Crystal  Symmetry  Case  experimental value  Functional  Remark  Result
kaolinite Al₂Si₂O₅(OH)₄  -  -  density 2.6 g/cm³ (kaolinite, 298 K)  r²SCAN+rVV10  -  mass density 2.65 g/cc; energy relative to competing phases 10 meV per atom; crystal binding energy relative to isolated atoms 5.53 eV per atom
monoclinic LiCrTiS₄  #10  -  -  r²SCAN+rVV10  -  calculated band gap 0.48 eV
rhombohedral LaOF  -  -  -  PBEsol  -  magnetization M 0.00 μB per atom
Cs2NaSbSe4  I-42m  -  -  r²SCAN+rVV10  without LO-TO splitting  highest phonon wavenumber at q = 0 (without LO–TO splitting) 250 cm⁻¹
PtSnTe  Pca21  -  -  r²SCAN  -  mass density 10.46 g/cc; energy relative to competing phases -93 meV per atom; crystal binding energy relative to isolated atoms 4.30 eV per atom
hexagonal LiBeGe  #187  -  -  PBEsol  -  mass density 3.67 g/cc; electronic DOS g(E_F) 0.21 per eV per atom
Na4HgSb2  R-3m  -  -  HSE06  -  calculated band gap 1.27 eV
tetragonal Cu₂ZnBr₄  #111  -  -  r²SCAN  -  ε_inf 4.23; frequency of the lowest-lying optical mode 45 cm⁻¹; maximum phonon frequency ω_max at Γ (with NAC) 219 cm⁻¹; ν(Cu) with the other atoms fixed 108 cm⁻¹
baddeleyite TiO₂  -  gap: G0W0, wavelength: 315, thickness: 500  -  an independent-particle absorption spectrum (r²SCAN, shifted to G0W0's gap)  -  ν_d 19.3
tetragonal Na₂BeTiO₄  #82  -  -  r²SCAN  -  magnetization M 0.00 μB per atom
trigonal KCdAs₃O₆  #143  -  -  G₀W₀@r²SCAN  -  minimum direct band gap E_g (G0W0 on r2SCAN) 4.12 eV; energy of the minimum direct gap above E_g in r²SCAN-based G₀W₀ 0.04 eV
Sr2HfSnO6  P21/c  -  -  r²SCAN  -  effective mass of electrons 0.42 mₑ
double perovskite Pb₂MgTeO₆  #148  -  -  r²SCAN  -  formation enthalpy -1.62 eV per atom
triclinic PtSc₆Cl₁₀  #2  -  -  r²SCAN+rVV10  -  V/N 23.7 Å³/atom
tetragonal Tl₄CdTe₃  #140  -  -  r²SCAN+rVV10  -  V/N 30.6 Å³/atom
LiTiPd2  P4/mmm  -  -  r²SCAN  -  magnetization M 0.00 μB per atom
rhombohedral TcRh₄  #166  -  -  r²SCAN  -  formation enthalpy -0.04 eV per atom
ferroelectric LiNbO₃  #161  -  LiNbO3 (R-3): highest zone-centre phonon 738 cm⁻¹ (powder, Raman scattering)  HSE06  without LO-TO splitting  highest phonon wavenumber at q = 0 (without LO–TO splitting) 915 cm⁻¹
orthorhombic YReB₄  #55  -  -  r²SCAN  -  58.4 nm reflectivity calculated with time-dependent DFT 19.5 %; 30.4 nm reflectivity calculated with time-dependent DFT 1.79 %; TD-DFT optical penetration depth δ_p at λ = 58.4 nm 9.5 nm; TD-DFT optical penetration depth δ_p at λ = 30.4 nm 25.9 nm
orthorhombic Na₄SnSb₃  #42  -  -  r²SCAN+rVV10  -  mass density 4.59 g/cc; crystal binding energy relative to isolated atoms 2.43 eV per atom; electronic DOS g(E_F) 0.224 per eV per atom
rhombohedral Cu₃FeS₈  #148  -  -  r²SCAN, from the optical spectrum  -  free-carrier plasma frequency ω_p 3.33 eV
Ra2CdWO6  Fm-3m  -  -  HSE06  -  V/N 15.1 Å³/atom
orthorhombic CsHgScSe₃  #63  -  -  r²SCAN+rVV10  -  V/N 29.1 Å³/atom
YAgS2  R-3m  -  -  r²SCAN  -  magnetization M 0.00 μB per atom
GaSe  P-3m1  -  GaSe (phase not stated): density 5.03 g/cm³ (298 K)  r²SCAN+D4  -  mass density 4.99 g/cc; energy relative to competing phases 5 meV per atom
CsBa2Nb3O10  P4/mmm  -  -  r²SCAN  -  clamped-ion permittivity ε_∞ computed with the r2SCAN functional 4.40
hexagonal CaRh₃B₂  #191  -  -  linear response in PBEsol  -  EPC constant λ 0.13
tetragonal ordered KIn₀.₅Al₀.₅Te₂  #121  -  -  r²SCAN+rVV10  -  V/N 32.9 Å³/atom
cubic Zr₃CdC  #221  -  -  PBEsol  -  mass density 7.14 g/cc; electronic DOS g(E_F) 0.51 per eV per atom
monoclinic InTiTaO₆  #7  temperature: 300, bands: hse06, carriers: holes, doping: 19  -  derived from HSE06 and from r²SCAN's bands fitted to HSE06's (with spin-orbit coupling)  -  calculated band-gap energy (incl. SOC) 4.15 eV
rhombohedral Tl₄InBrCl₄  #166  -  -  r²SCAN+rVV10  -  mass density 6.86 g/cc; energy relative to competing phases 23 meV per atom; crystal binding energy relative to isolated atoms 2.98 eV per atom
cubic Fe₂CoRh  #225  -  -  r²SCAN  -  formation enthalpy -0.19 eV per atom